Simulation summary

Compound  Symmetry  Case  Theory  Remark  Result  experimental value
CsCl-type RhY  -  -  LDA  -  mean atomic volume 18.9 Å^3/atom  volume = 19.77 Å³/atom (diffraction)
antifluorite Mg2Sn  Fm-3m  at 3 GPa  r²SCAN  without LO-TO splitting  top zone-centre optical mode 244 cm^-1  Mg2Sn (antifluorite, Fm-3m) at ambient pressure: highest zone-centre phonon = 221 cm⁻¹ (ceramic, 300 K, Raman spectroscopy)
AlB2-type titanium diboride  P6/mmm, No. 191  [1-100] axis strained uniaxially by -2.4%  GGA-PBEsol  -  mean atomic volume 8.2 Å^3/atom  unstrained TiB2 (P6/mmm): volume = 8.55 Å³/atom (diffraction)
magnesium silicide (Mg2Si)  Fm-3m, No. 225  [110] axis strained uniaxially by -1.5%  GGA-PBEsol  -  mean atomic volume 20.8 Å^3/atom  unstrained Mg2Si (Fm-3m): volume = 21.22 Å³/atom (diffraction)